DFT results

| Crystal | Symmetry | Case | Theory | Remark | Result | measured |
|---|---|---|---|---|---|---|
| MoSnS$_4$ | - | free-standing 2D crystal | rev-vdW-DF2 | - | density of electronic states g(E) within roughly 0.2 eV on either side of the Fermi level 0.362 states/eV per atom | - |
| SnHf2CGe2 | P3m1 | - | r2SCAN+rVV10 | - | density of electronic states g(E) within roughly 0.2 eV on either side of the Fermi level 0.463 states/eV per atom | - |
| NiCu2Al | R-3m | +2.25% uniaxial strain along [0001] | vdW-DF-cx | - | density of electronic states g(E) within roughly 0.2 eV on either side of the Fermi level 0.613 states/eV per atom; Fermi velocity averaged over the Fermi surface 4.468 10⁵ m/s; E$_{strain}$ 4.341 meV atom⁻¹; tension-positive uniaxial stress 4.971 GPa | - |
| PtNi$_3$Cu$_2$Al$_4$ | P3m1 | +1% biaxial strain in the (10-10) plane, other dimensions held | PW91 | - | density of electronic states g(E) within roughly 0.2 eV on either side of the Fermi level 0.532 states/eV per atom; E$_{strain}$ 2.868 meV atom⁻¹; ⟨σ$_∥$⟩ (tension positive) 3.015 GPa | - |
| TlGaBi2 | P4/mmm | on the lattice of TlInBi2 | DFT-PBE | - | density of electronic states g(E) within roughly 0.2 eV on either side of the Fermi level 0.573 states/eV per atom | - |
| TiVO4 | - | sheet, -0.8% biaxial strain in its plane | LDA (VWN) | - | density of electronic states g(E) within roughly 0.2 eV on either side of the Fermi level 0.568 states/eV per atom; spin polarisation of the electronic states near the Fermi level 97.83 %; maximum spin magnetic moment on a single atom 0.802 μB | - |
| LaAg$_2$In | Fm$\bar{3}$m | - | RPBE | - | density of electronic states g(E) within roughly 0.2 eV on either side of the Fermi level 0.401 states/eV per atom; Fermi velocity averaged over the Fermi surface 6.215 10⁵ m/s | - |
| TaNbC2 | R-3m | +1.5% biaxial strain in the (0001) plane | r2SCAN+D3(BJ) | - | density of electronic states g(E) within roughly 0.2 eV on either side of the Fermi level 0.332 states/eV per atom; Fermi velocity averaged over the Fermi surface 7.576 10⁵ m/s; E$_{strain}$ 10.02 meV atom⁻¹; ⟨σ$_∥$⟩ (tension positive) 9.300 GPa | - |
| fluorite-type Al$_2$Cu | - | started as Fm-3m | DFT-PBEsol | - | density of electronic states g(E) within roughly 0.2 eV on either side of the Fermi level 0.280 states/eV per atom; Fermi velocity averaged over the Fermi surface 11.39 10⁵ m/s | - |
| CoPtPdNi | Pm | +1% biaxial strain in the (001) plane, other dimensions held | DFT-PBEsol | - | density of electronic states g(E) within roughly 0.2 eV on either side of the Fermi level 1.286 states/eV per atom; spin polarisation of the electronic states near the Fermi level -65.18 %; maximum spin magnetic moment on a single atom 1.925 μB; E$_{strain}$ 3.843 meV atom⁻¹; ⟨σ$_∥$⟩ (tension positive) 4.784 GPa | - |
| Na$_3$ScAs$_2$ | Cmmm | - | DFT-PBE | doubtful | density of electronic states g(E) within roughly 0.2 eV on either side of the Fermi level 0.335 states/eV per atom | - |
| stannite Cu2MnSnS4 | I-42m | - | DFT-PBEsol | - | density of electronic states g(E) within roughly 0.2 eV on either side of the Fermi level 0.163 states/eV per atom; spin polarisation of the electronic states near the Fermi level 26.69 %; maximum spin magnetic moment on a single atom 3.769 μB | ordered moment 4.28 μB (for Mn, at 2 K, by neutron diffraction, on a single crystal) |